First-principles data

| Formula | Symmetry | Case | Theory | Remark | Result | experimental value |
|---|---|---|---|---|---|---|
| PbSTeZn | R3m | at 0.5 GPa | r²SCAN | - | volume 25.3 Å3/atom | - |
| Bi3Se4 | R-3m | uniaxial strain ∥ [0001]: -1% | r2SCAN+D3(BJ) | - | average lateral strain 0.225 % | - |
| As2Mg2O8Sr | P-3 | - | r²SCAN | - | volume 15.7 Å3/atom | - |
| Mo2N | P-31m | - | LDA+SOC | - | D(E) averaged from about 0.2 eV below to about 0.2 eV above EF 0.656 states/eV per atom | - |
| Ga5In3N7Sb | Pm | - | PBEsol+D3(BJ) | - | D(E) averaged from about 0.4 eV below to about 0.4 eV above EF 0.103 states/eV per atom | - |
| RuV2 | P-3m1 | - | PBEsol | - | formation enthalpy -0.31 eV per atom | - |
| Bi2Se4Sr3Te2 | R-3m | - | SevenNet-l3i5+D3(BJ) (machine-learned potential) | - | isotropic shear modulus μ (Hill approximation) 19.62 GPa; modulus of elasticity (Hill average) 50.91 GPa; elastic constant C11 69.30 GPa; elastic constant C12 26.05 GPa; elastic constant C13 32.54 GPa; elastic constant C33 56.67 GPa | - |
| CsKNaYCl6 | F-43m | - | optB88-vdW | - | electron effective mass 0.44 m_e | - |
| CoIn6Ni | P4/mmm | - | PBEsol | - | volume 20.0 Å3/atom | - |
| HgIn2Sc | P4/mmm | - | MACE-MPA-0 (machine-learned potential) | - | isotropic shear modulus μ (Hill approximation) 24.44 GPa; modulus of elasticity (Hill average) 64.44 GPa; elastic constant C11 82.43 GPa; elastic constant C12 44.51 GPa; elastic constant C13 48.07 GPa; elastic constant C33 85.91 GPa | - |
| Ca4GeMg4Si3 | I4mm | - | SOGGA11 | - | volume 25.5 Å3/atom | - |
| full-Heusler MnNi2Sb | - | - | LDA | - | net magnetization 0.96 μB per atom | saturation moment per atom = 0.805 μB (low-temperature magnetization) |
| ZrNiGe | Pnma | +1% uniaxial strain along [100] | PET-OMAD-S (machine-learned potential) | - | elastic strain energy 0.801 meV atom⁻¹; uniaxial tensile stress (negative in compression) 1.709 GPa | - |
| Se10V2Zr3 | C2/m | - | rev-vdW-DF2 | - | D(E) averaged from about 0.4 eV below to about 0.4 eV above EF 0.446 states/eV per atom; near-EF spin polarization 46.41 %; largest local spin magnetic moment μ_spin 1.136 μ_B | - |
| HfSi4Ti3 | Pmmm | uniaxial strain ∥ [100]: -3% | rSCAN | - | D(E) averaged from about 0.2 eV below to about 0.2 eV above EF 0.556 states/eV per atom | - |
| C2NiO6Pb | R-3m | - | SevenNet-l3i5 (machine-learned potential) | - | minimum optical phonon frequency ω_min at the Γ point (imaginary modes negative) -177.0 cm-1 | - |
| Ba6O15Pt5 | R32 | - | PBEsol | - | volume 15.3 Å3/atom | - |
| BaO9Sc4Sr2 | R-3m | - | mBEEF | - | volume 14.4 Å3/atom | - |
| N2OZr2 | I4/mmm | +1% isotropic strain within the (100) plane | DSH | - | theoretical band gap Eg 3.40 eV | - |
| Al6CoCu3 | P3m1 | - | SCAN | - | D(E) averaged from about 0.2 eV below to about 0.2 eV above EF 0.180 states/eV per atom | - |
| AlAsInP | P3m1 | ε = +3% along [1-100], all other strain components zero | MGGAC | - | theoretical smallest valence-to-conduction band gap at the same k-point 1.935 eV | - |
| Al4AsPSb2 | Cm | ε = +3% along [001], all other strain components zero | HSE06 | - | mean distance to the closest neighbouring atom 2.497 Å; minimum first-shell distance around As 2.489 Å; largest As–ligand distance in the first coordination shell 2.508 Å | - |
| AsIn8P3Sb4 | C2 | - | LAK | doubtful: it includes the strain energy of another functional's geometry | formation enthalpy -0.35 eV per atom | - |
| Co4FeNiPt6 | Pmm2 | - | LDA | doubtful: it includes the strain energy of another functional's geometry | formation enthalpy -0.07 eV per atom | - |